HSE06@PBE run on BiSb5Te9, nanosheet, +1% in-plane uniaxial strain perpendicular to the shortest lattice vector finished: E_vac − E_VBM = 5.29 eV
SevenNet-0 (machine-learned potential) run on MnPtCoNi5 in Pmmm finished: softest optical mode frequency at q = 0 (negative if unstable) = 85.98 1/cm
PBE0@PBE run on wurtzite cadmium telluride, +1% biaxial (0001) strain at constant perpendicular cell length finished: calculated lowest direct band-gap energy E_dir = 2.149 eV; vs observed: CdTe (P63mc): band gap = 1.47 eV (film, UV-Vis absorption)
DFT-PBE run on TaVO4 in P-42_1m, non-spin-polarized (remark: doubtful: it includes the strain energy of another functional's geometry) finished: total energy referenced to the ferromagnetically initialised calculation = 536.5 meV per V atom